Simulation summary

formula  space group  case  functional  remark  result  measured
Cs2CuMnI5Cl  Fmm2, No. 42  -  DFT-r2SCAN  -  magnetic moment per atom 0.40 μB per atom  -
In3Ga3AlAs7  Cm  -  DFT (LDA)  -  calculated electronic gap between occupied and empty levels 0.040 eV  -
intermetallic Pt2CuIn4  R-3m, No. 166  palladium substitutional on platinum, on 1 of 8 sublattice sites  DFT-r2SCAN  -  a 4.305 angstrom; lattice constant c 27.18 angstrom; average nearest-neighbor distance at the 8-coordinate dopant site 2.740 angstrom; lattice volume change on a per-atom basis -0.086 %  -
Nb2Pt3  Immm  (001) surface, 14.2 Å film  rev-vdW-DF2  -  density of electronic states g(E) within roughly 0.2 eV on either side of the Fermi level 1.109 states/eV per atom  -
Sb6S2Te7  P-1, No. 2  neutral interstitial sulfur, pure-element reservoirs, 30-atom supercell  DFT (LDA)  -  E_form 0.95 eV  -
BaCu2Al  R-3m  (11-20) surface, 12.8 Å film  DFT-r2SCAN  -  electron work function 2.93 eV  -
ferroelectric lithium tantalate  R3c, No. 161  cadmium substitutional on tantalum, on 1 of 8 sublattice sites  DFT-HSE06  -  calculated largest energy gap near the Fermi level 3.430 eV; calculated electronic gap between occupied and empty levels 0.000 eV; net μ_spin per cell 1 Bohr magnetons; maximum atom-resolved spin moment 0.397 Bohr magnetons  undoped LiTaO3 (R3c): band gap = 4.7 eV
Dy2IrRu3Si4  C222  -  DFT-PBEsol  -  magnetic moment per atom 0.95 μB per atom  -
intermetallic Zr3Mn2Zn(110) surface  P4/mmm, No. 123  film 6.8 angstroms in thickness  DFT-r2SCAN  -  electron work function 4.12 eV  -
ordered Mg0.125Zn0.875O  Cm, No. 8  neutral missing zinc atom (site 1 of 5), 32-atom simulation cell  DFT-r2SCAN  -  net μ_spin per cell 1.981 Bohr magnetons; maximum atom-resolved spin moment 0.369 Bohr magnetons  -
ytterbium platinum germanide (YbPtGe)  Pnma, No. 62  (010) facet, film 6.5 angstroms in thickness  DFT-r2SCAN  -  electron work function 3.90 eV  -
ordered MgHf0.5Ti1.5O5  Cm, No. 8  -  N12-SX  -  calculated largest energy gap near the Fermi level 4.697 eV; calculated electronic gap between occupied and empty levels 4.697 eV  -
ordered Cs0.5Rb3.5AsI  Pm, No. 6  -  DFT-PBEsol  -  alloy formation enthalpy from the R-3m parent compounds Cs4AsI and Rb4AsI 4.667 meV/atom  -
ordered BaSe0.2S0.6Te0.2  Imm2, No. 44  -  MACE-MPA-0 (machine-learned potential)  -  bulk modulus B_0 40 GPa  -
ordered Ga0.75Al0.25P0.375As0.625  Pm, No. 6  neutral aluminum-on-phosphorus antisite defect (site 1 of 3), 32-atom simulation cell  DFT-PBEsol  doubtful  net μ_spin per cell 0.151 Bohr magnetons; maximum atom-resolved spin moment 0.023 Bohr magnetons  -
Ga2PAs  Cm  -  DFT-r2SCAN  -  calculated largest energy gap near the Fermi level 1.340 eV; calculated electronic gap between occupied and empty levels 1.340 eV  Ga2PAs (alloy, F-43m): band gap = 2.0 eV (300 K)
tantalum nickel silicide (TaNiSi)  Pnma, No. 62  -  DFT-r2SCAN  -  Θ_D (elastic) 436.1 K  -
aluminum vanadate  F-43m, No. 216  ruthenium substitutional on vanadium, on 1 of 4 sublattice sites  DFT-r2SCAN  -  substitution energy 7.63 eV  -
ordered Nb2CSi0.5Ge0.5  P-6m2, No. 187  -  DFT-HSE06  -  calculated band gap E_g 0.00 eV  -
intermetallic BaMgInGa3  P3m1, No. 156  -  DFT-r2SCAN  -  crystallographic density D_x 5.464 g/cm^3; mean distance to the closest neighbouring atom 2.909 angstrom; a 4.706 angstrom; lattice constant c 7.694 angstrom; mean interatomic distance between gallium and its 7 nearest neighbouring atoms 2.884 angstrom; mean interatomic distance between indium and its 7 nearest neighbouring atoms 2.943 angstrom  -
lithium silver lead chloride (LiAgPb2Cl6)  R3, No. 146  -  DFT-HSE06  -  a 7.120 angstrom; lattice constant c 18.64 angstrom  -
intermetallic Rh3Cu(11-20) surface  P-6m2, No. 187  film 6.7 angstroms in thickness  DFT-HSE06  -  density of electronic states g(E) within roughly 0.2 eV on either side of the Fermi level 0.991 states/eV per atom  -
LaPdAl11  P-1  neutral Al vacancy (next to 9 Al, 2 La and 1 Pd), 26-atom cell, from the pure elements  DFT-HSE06  doubtful: it includes the strain energy of another functional's geometry  E_form 0.51 eV  -
intermetallic Fe7Ni2  P-3m1, No. 164  -  DFT-PBEsol  -  magnetic moment per atom 2.15 μB per atom  -